First-principles data

HSE06+D3 run on BiCs2LaTe4 [R-3m] finished: volume = 39.4 Å³/atom
r2SCAN+rVV10 run on Cs3P4Rh4 [P4mm] finished: volume = 34.1 Å³/atom
r2SCAN+rVV10 run on BCsSe3Sn [P-1] finished: volume = 31.4 Å³/atom
r²SCAN run on I3Mg2MnP [Pmm2] finished: volume = 33.4 Å³/atom
HSE06 run on AgAlMg3S5 [Cm] finished: volume = 17.5 Å³/atom
r²SCAN run on Rb2PO3F [Pnma] finished: volume = 18.1 Å³/atom [measured: volume = 18.15 Å³/atom (290 K, diffraction)]
r²SCAN run on KPdO3 [R-3] finished: volume = 14.6 Å³/atom
HSE06 run on O3-NaO2Ti finished: volume = 10.9 Å³/atom
r²SCAN run on Co5Ge5V6 [I-4] finished: volume = 13.4 Å³/atom
r2SCAN+rVV10 run on O7Pb2Rb4Ti3 [P-1], no spin finished: volume = 22.4 Å³/atom
PBE run on SmPd5Ge [P4/mmm] finished: volume = 17.5 Å³/atom
HSEsol run on BaLiSb [P4/nmm] finished: volume = 30.1 Å³/atom [measured: BaLiSb (P63/mmc): volume = 31.22 Å³/atom (293 K, diffraction)]
HSE06 run on orthorhombic calcium metagermanate perovskite finished: volume = 10.3 Å³/atom [measured: volume = 10.32 Å³/atom (diffraction)]
PBE run on CrK3Se3 [P6_3/mcm] finished: volume = 31.9 Å³/atom
HSE06 run on Ba2FeSbO6 [Fm-3m] finished: volume = 13.2 Å³/atom
r²SCAN run on ClLi3Nb2S4 [R-3m] finished: volume = 15.8 Å³/atom
r2SCAN+U run on F5Mn2 [P-1] finished: volume = 13.3 Å³/atom
rev-vdW-DF2 run on AgLuPbS3 [Cmc2_1] finished: volume = 22.9 Å³/atom
r2SCAN+rVV10 run on inverse trirutile O6V2W finished: volume = 10.4 Å³/atom [measured: volume = 10.55 Å³/atom (diffraction)]
r²SCAN run on trirutile-type nickel(II) antimonate finished: volume = 11.1 Å³/atom
r²SCAN run on Nb3Zn [Pm-3n] finished: volume = 17.1 Å³/atom
r²SCAN run on Fe5N [I4/m] finished: volume = 10.9 Å³/atom
r²SCAN run on Al4Pa [Imma] finished: volume = 18.9 Å³/atom
r²SCAN run on LuPdRhSn [F-43m] finished: volume = 17.9 Å³/atom